## Cu2GeTeSe2 (Cmc21)
MACE-MPA-0 (machine-learned potential) results
energy of formation: -0.21 eV/atom

## TiIr4Al5 (P4/mmm, #123)
MACE-MPA-0 (machine-learned potential) results
energy of formation: -0.84 eV/atom

## HfZrTiSe6 (Cm, #8)
rev-vdW-DF2 results
energy of formation: -1.27 eV/atom

## Mo5S3Se7 (Cm), sheet, 1 layer
rVV10 results
energy of formation: -0.62 eV/atom

## Na4H4Cl5F3 (Cm, #8)
LDA results
remark: doubtful: it includes the strain energy of another functional's geometry
energy of formation: -1.72 eV/atom

## Ag3Sn (P63/mmc, #194)
r2SCAN results
energy of formation: 0.02 eV/atom
experiment: Ag3Sn (Pmmn): formation enthalpy = -16.8 kJ/mol (298 K)

## HfTiTe2 (P-62m)
HSE06 results
energy of formation: -0.76 eV/atom

## ordered CdSiSb0.5As1.5 (C2, #5)
PBEsol results
energy of formation: -0.04 eV/atom

## PtNi2Ga (I-4m2, #119)
PBEsol results
energy of formation: -0.38 eV/atom

## CoPt3 (I4/mmm)
WC results
remark: doubtful: it includes the strain energy of another functional's geometry
energy of formation: -0.03 eV/atom

## Ra2TlTaO6 (Fm-3m, #225)
r2SCAN+D3(BJ) results
remark: doubtful: it includes the strain energy of another functional's geometry
energy of formation: -2.66 eV/atom

## Sr4AsP3F4 (Cm, #8)
optB88-vdW results
remark: doubtful: it includes the strain energy of another functional's geometry
energy of formation: -2.60 eV/atom

## ordered AgInS0.5Se1.5 (C2, #5)
rSCAN results
remark: doubtful: it includes the strain energy of another functional's geometry
energy of formation: -0.54 eV/atom

## ordered PbS0.2Se0.8 (Immm, #71)
SevenNet-l3i5 (machine-learned potential) results
energy of formation: -0.56 eV/atom

## NiRh7Pd2 (C2, #5)
PBEsol results
energy of formation: 0.07 eV/atom

## SrScPd2Al (I-4m2, #119)
LDA results
remark: doubtful: it includes the strain energy of another functional's geometry
energy of formation: -0.71 eV/atom

## CaPd12 (P6/mmm, #191)
PET-OMAD-S (machine-learned potential) results
energy of formation: -0.07 eV/atom

## Pb5CdS6 (C2/m, #12)
LDA results
energy of formation: -0.69 eV/atom

## AgIn4 (I4/m, #87)
optB88-vdW results
remark: doubtful: it includes the strain energy of another functional's geometry
energy of formation: 0.07 eV/atom

## Ga4Al3P7 (I-4m2)
LDA results
remark: doubtful: it includes the strain energy of another functional's geometry
energy of formation: -0.49 eV/atom

## Zr2TiSe6 (P-31m)
r2SCAN+D3(BJ) results
energy of formation: -1.47 eV/atom

## Ti2CrZn (P4/mmm, #123)
PBEsol results
energy of formation: -0.13 eV/atom

## PdF3 (P321, #150)
SOGGA results
remark: doubtful: it includes the strain energy of another functional's geometry
energy of formation: -1.20 eV/atom
experiment: PdF3 (R-3): formation enthalpy = -482 kJ/mol, or -1.25 eV/atom

## Mn2Fe3Ge3 (R-3m)
rVV10 results
remark: doubtful
energy of formation: 0.02 eV/atom

## Ag5CuAu (P2/m, #10)
PET-OMat-S (machine-learned potential) results
energy of formation: 0.00 eV/atom

## Zr4AuGaN2 (P-6m2, #187)
PET-OMAD-S (machine-learned potential) results
energy of formation: -1.27 eV/atom

## ScNbC2 (P63/mmc, #194)
PET-MAD-S 1.6 (machine-learned potential) results
energy of formation: -0.67 eV/atom

## Co6NiAgCu4 (Cm, #8)
r2SCAN+rVV10 results
remark: doubtful: it includes the strain energy of another functional's geometry
energy of formation: 0.18 eV/atom

## SrAgIn2Sn (I4mm, #107)
PET-OMat-S (machine-learned potential) results
energy of formation: -0.37 eV/atom

## ScAlGe (I4/mmm)
OFR2 results
energy of formation: -0.62 eV/atom

## CsKZn2SbP (C2/m)
r2SCAN results
energy of formation: -0.51 eV/atom

## Pt7Zn2 (P-31m)
LDA results
remark: doubtful: it includes the strain energy of another functional's geometry
energy of formation: -0.26 eV/atom